Simulation summary

MoVS2Se2 (space group P-6m2), (0001) in-plane biaxial strain of +1.2% by PBE+D3(BJ) → calculated band gap 0.00 eV
TiNb2N3 (space group Immm), uniaxial strain ε = +1% along [001] by PBE → longest distance from Nb to its first shell of neighbours 2.236 Å, mean transverse strain -0.305 %
Ta2Nb2AsP3 (space group Cm), +1.2% biaxial strain in the (010) plane by PBEsol → longest distance from Nb to its first shell of neighbours 2.611 Å, strain normal to the (010) plane -0.997 %
PtNi4CuAl6 (space group Pm), +1.5% strain along the [010] axis, no transverse cell relaxation by PBE → density of states within about 0.4 eV of the Fermi level 0.334 states/eV per atom
B27 FeB by CHGNet 0.3.0 (machine-learned potential) → volume 8.0 Å³ per atom [experiment: volume 8.23 Å³/atom (300 K, diffraction)]
HfMo4CN4 (space group Imm2) by PET-MAD-S 1.6 (machine-learned potential) → volume 10.8 Å³ per atom
SnSi2O6 (space group C222), uniaxial strain ε = +1.2% along [010] by PBEsol → volume 16.3 Å³ per atom
CoNi2TeO6 (space group R3), +1.5% biaxial strain in the (0001) plane by PBE → calculated band gap 0.00 eV
Ba2Hf2N3H3 (space group P-4m2) by PET-MAD-S 1.6 (machine-learned potential) → bulk modulus 105 GPa
SnZnSi2O6 (space group C2/c), (100) in-plane biaxial strain of +0.75% by CHGNet 0.3.0 (machine-learned potential) → volume 14.3 Å³ per atom
Hf2GeO6 (space group P-3m1) by MACE-MPA-0 (machine-learned potential) → shear modulus (Hill average) 94.89 GPa, Young's modulus (Hill average) 250.5 GPa, elastic constant C11 362.9 GPa, elastic constant C12 158.5 GPa, elastic constant C13 192.7 GPa, elastic constant C33 281.5 GPa
Zn4Se2STe (space group Pm) by HSE06@PBE → calculated band gap 1.71 eV
CuSbTe2 (space group R3m) by PBEsol → density of states within about 0.2 eV of the Fermi level 0.444 states/eV per atom, mean Fermi velocity 4.369 10⁵ m/s
GaP, (110) in-plane biaxial strain of -2% by LDA → volume 19.2 Å³ per atom [experiment: unstrained GaP (F-43m): volume 20.24 Å³/atom (diffraction)]
Sn2Si4C5Ge (space group Pm) by LDA → density of states within about 0.4 eV of the Fermi level 0.097 states/eV per atom
TaC (space group P6_3/mmc) by PBE → lowest optical phonon at the zone centre (negative if imaginary) 171.4 cm⁻¹
AlVAs2I2 (space group Cm), uniaxial strain ε = -1.5% along [010] by PBE+D3(BJ) → longest distance from As to its first shell of neighbours 2.598 Å, mean transverse strain 0.152 %
trigonal Li2ZrF6 by PBEsol → mean electronic relative permittivity 2.344, long-wavelength refractive index (mean over directions) 1.531, birefringence (extraordinary less ordinary index) 0.012
LiBiF4 (space group R-3m) by LDA → mean electron mass 1.29 electron masses
SrCa2F6 (space group I4/mmm) by PBE → mean electron mass 0.56 electron masses
Si2TeO3 (space group C2) by MACE-MPA-0 (machine-learned potential) (remark: without LO-TO splitting) → top optical phonon 939 cm⁻¹
Ta2Mo2O11 (space group R-3m), P = 4 GPa by PBE+D3(BJ) → change in volume -9.851 %
ordered Sn0.125Si0.375Ge0.5 (space group P3m1) by PET-MAD-S 1.6 (machine-learned potential) → volume 23.2 Å³ per atom
Li2Mg2NP (space group R3m) by LDA → hole mass (harmonic mean over directions) 0.364 m_e
WMo2N3 (space group C2/m), +3% biaxial strain in the (001) plane by PBEsol → density of states within about 0.4 eV of the Fermi level 0.466 states/eV per atom, energy relative to the unstrained cell 36.32 meV/atom, mean in-plane stress, positive in tension 18.70 GPa
Mg3Sb (space group Pm-3m) by PBEsol → density of states within about 0.2 eV of the Fermi level 0.396 states/eV per atom, shear modulus (Hill average) 18.12 GPa, Young's modulus (Hill average) 47.93 GPa, elastic constant C11 63.18 GPa, elastic constant C12 35.79 GPa, elastic constant C44 21.86 GPa
Ni4InGaAl2 (space group Pmmm) by PBEsol → volume 12.6 Å³ per atom
MgCdZn2O4 (space group Cm) by PBE → energy of formation -1.59 eV per atom
NaLi2Sc3N3Cl3 (space group Cm) by HSE06 → calculated smallest direct gap 4.854 eV
A15 V3Ga (space group Pm-3n), +5.4% shear strain between [001] and [110] by LDA → net moment 0.00 μB per atom
BaSrAsCl (space group P4/mmm) by PBEsol → volume 31.6 Å³ per atom
Pt2GaAl2 (space group P3m1), constrained to the Ni2GaAl2 lattice by PBE → density of states within about 0.2 eV of the Fermi level 0.155 states/eV per atom